1. Ti2GeSi3 in C2, (100) surface, 4.2 Å film: GGA-PBE surface energy σ 1.45 J m⁻²
2. NbO4V (100) in No. 119, 7.7 Å film: GGA-PBEsol mean NN distance 1.899 Å, distance between the top and bottom atomic planes of the slab 6.240 Å, shortest interatomic distance 1.819 Å
3. In3Al2P5 in Cm, neutral P vacancy (site 3 of 5), 30-atom cell: revPBE+D3(BJ) max. atomic spin moment m_s 0.287 μB
4. spinel trinickel tetrasulfide, neutral native S interstitial, 28-atom cell: GGA-PBE largest host-atom relaxation distance 0.901 Å
5. O4SiSn in No. 3: GGA-PBEsol cell parameter a 5.747 Å, unit cell dimension b 4.979 Å, lattice parameter c 9.309 Å, conventional unit cell angle β 91.73 °
6. Cd3S2Se (110) in No. 36, 6.3 Å film: DFT-LDA (remark: doubtful: it includes the strain energy of another functional's geometry) surface energy σ 0.47 J m⁻²
7. Se2Te2TiV in No. 6, ultrathin sheet, 1 layer: SevenNet-l3i5 (machine-learned potential) (remark: doubtful: it includes the strain energy of another functional's geometry) E_f -0.70 eV/atom
8. N2TaW in No. 25, F-on-N substitution (next to 4 Ta and 2 W), 6.25% F: GGA-PBEsol cell parameter a 2.878 Å, unit cell dimension b 2.896 Å, lattice parameter c 5.024 Å, ΔV_atom/V_atom 1.327 %
9. chalcopyrite-type N2NaP: PET-OMat-S (machine-learned potential) atomic volume 11.0 Å^3/atom [experiment: volume = 10.78 Å³/atom (diffraction)]
10. SrCaN in P2/m, (110) surface, 9.5 Å film: r²SCAN workfunction 2.25 eV
11. Mg5PbSe4Te2 in No. 8: r²SCAN avg. distance from Te to its 3 NNs 2.774 Å
12. orthorhombic Ni3Sb: GGA-PBEsol E_f -0.20 eV/atom [experiment: formation enthalpy = -75.3 kJ/mol, or -0.195 eV/atom (δ)]
13. BiGeSbTe4 in No. 12, ultrathin sheet, 2 layers: rev-vdW-DF2 computed lowest direct bandgap 0.566 eV [experiment: bulk BiGeSbTe4 (trigonal, R-3m): band gap = 0.2 eV]
14. Ge2PbSi (11-20) in No. 156, 4.2 Å film: DFT-LDA ionization energy 4.96 eV
15. Ag3In, (10-10) thin film, about 8 Å thick, with Sn for the outermost In: WC (remark: doubtful) electronic density of states near the Fermi level (within about 0.2 eV) 0.338 states/eV per atom
16. CeO6Th2 in No. 71, neutral O vacancy (next to 2 Ce and 2 Th), 36-atom cell: GGA-PBEsol computed max. energy gap near E_F 2.534 eV, computed energy gap between occupied and unoccupied states 0.000 eV